Rb2VFeF8 in P2/c, monoclinic was studied in PBE+U, where its volume equals 16 Å³/atom.
Within RPBE, NiB in P63/mmc (+2% biaxial strain in the (0001) plane) is found to have a volume of 9 Å³/atom. Experimentally, unstrained NiB (Cmcm) has a volume of 8.02 Å³/atom (diffraction).
MoWN2 in P-3m1 was studied in r2SCAN, where its volume equals 10 Å³/atom.
Within MACE-MPA-0+D3(BJ) (machine-learned potential), diantimony triselenide in Pnma, orthorhombic is found to have a volume of 27 Å³/atom. In the lab, it shows a volume of 27.09 Å³/atom (diffraction).
HfSnS4 in Imma, orthorhombic was studied in MACE-MPA-0 (machine-learned potential), where its volume equals 24 Å³/atom.
gamma-tin difluoride was studied in PBEsol, where its volume equals 17 Å³/atom. Experimentally, SnF2 (P212121) has a volume of 18.11 Å³/atom (diffraction).
Within r²SCAN+D3(BJ), Pt4S3Se5 in P3m1 (+1.2% biaxial strain in the (0001) plane) is found to have a volume of 20 Å³/atom.
Ta3GeSi5 in Cm, monoclinic was studied in PET-OMat-S (machine-learned potential), where its volume equals 15 Å³/atom.
Within PBE+D3(BJ), ZrNBr in Pmmn (-1.6% biaxial strain in the (001) plane) is found to have a volume of 21 Å³/atom. In the lab, unstrained ZrNBr (Pmmn) shows a volume of 21.37 Å³/atom (diffraction).
Within MACE-MPA-0 (machine-learned potential), ErNi2B2C in I4/mmm is found to have a volume of 11 Å³/atom.
Within r2SCAN, ZrSi3C2Ge2 in Cmm2, orthorhombic (at 5 GPa) is found to have a volume of 16 Å³/atom.
cubic perovskite PbSnO3 in Pm-3m was studied in revPBE, where its volume equals 15 Å³/atom. In experiments on PbSnO3 (Fd-3m), the volume is 15.39 Å³/atom (diffraction).
Within LDA, WCrGe2Si2 in Amm2, orthorhombic (+2% biaxial strain in the (100) plane) is found to have a volume of 14 Å³/atom.
ordered W0.5Mo0.5Se2 in P-6m2, hexagonal was studied in r²SCAN+rVV10, where its volume equals 21 Å³/atom.
ordered ZnSe0.6Te0.4 in Imm2, orthorhombic (+1% uniaxial strain along [001]) was studied in SevenNet-0 (machine-learned potential), where its volume equals 26 Å³/atom.
ordered In0.75Ga0.25P0.5As0.5 in R3m, rhombohedral was studied in vdW-DF-C09, where its volume equals 26 Å³/atom.